Ti2Te [P63/mmc] by MACE-MPA-0 (machine-learned potential) -> formation energy per atom -0.23 eV/atom
Rb5AuO2Te [P4/mmm] by DFT-HSE06 -> formation energy per atom -1.03 eV/atom
InAlSb2 [R3m], lattice fixed to that of InGaSb2 by DFT-r2SCAN (remark: without LO-TO splitting) -> top zone-centre optical mode 321 1/cm
YSeCl [F-43m], on the lattice of LaSeCl by DFT-HSE06 -> mean nearest-neighbour (NN) spacing 3.037 Å, ⟨d⟩ from the Y site to its 8 NNs 3.037 Å
BaNi [P63/mmc], on the lattice of BaPt by DFT-PBEsol -> total magnetic moment per atom 0.00 μ_B/atom
Bi2S2Se [R3m] by rev-vdW-DF2 (remark: doubtful: two programs disagree under rev-vdW-DF2) -> electron effective mass 0.18 m₀
BaSrYAsO6 [F-43m] by DFT-PBEsol -> bulk elastic modulus 153 GPa
BaPd2Pt2Ag [Imm2] by DFT-PBEsol -> mass density 12.55 g cm⁻³, mean nearest-neighbour (NN) spacing 2.832 Å, lattice parameter a 5.357 Å, unit-cell edge length b 5.471 Å, unit-cell edge length c 7.662 Å, ⟨d⟩ from the Ba site to its 16 NNs 3.211 Å
K2NaLiS2 [P-4m2] by PET-MAD-S 1.6 (machine-learned potential) -> formation energy per atom -1.36 eV/atom
ZnPd5As [P4/mmm] by AM05 -> formation energy per atom -0.39 eV/atom
Hf3TaCN3 [Pm-3m] by DFT-r2SCAN -> formation energy per atom -1.50 eV/atom
alpha-NiS [P63/mmc] by BLYP -> calculated electronic band gap 0.00 eV [observed: band gap = 0.15 eV (hexagonal NiAs-type, low-temperature phase, single crystal, optical reflectivity)]
Cd2Hg3SSeTe3 [Cm] by vdW-DF-cx -> V/N 31.0 Å^3/atom
Hg2Cd4S3Se3 [P3m1], lattice fixed to that of Hg2Zn4S3Se3 by DFT-r2SCAN -> calculated electronic band gap 0.66 eV
InAl2P2As [I-4m2] by PBEsol+D3(BJ) -> V/N 22.2 Å^3/atom
LiGaGe [F-43m], lattice fixed to that of LiAlGe by DFT (LDA) -> DOS within ~0.2 eV of EF 0.032 states/eV per atom